Calculated properties

white tin (elemental tin), uniaxial strain ε = +2.4% along [001] by SG4 => volume 27 A^3/atom [experiment: unstrained Sn (I41/amd): volume = 27.06 Å³/atom (298 K, diffraction)]
CdF₆V (Fm3̄m), ferromagnetically ordered by PBEsol => unit-cell edge length a 8.098 Å, calculated density 3.469 g/cm³, ⟨dNN⟩ 1.887 Å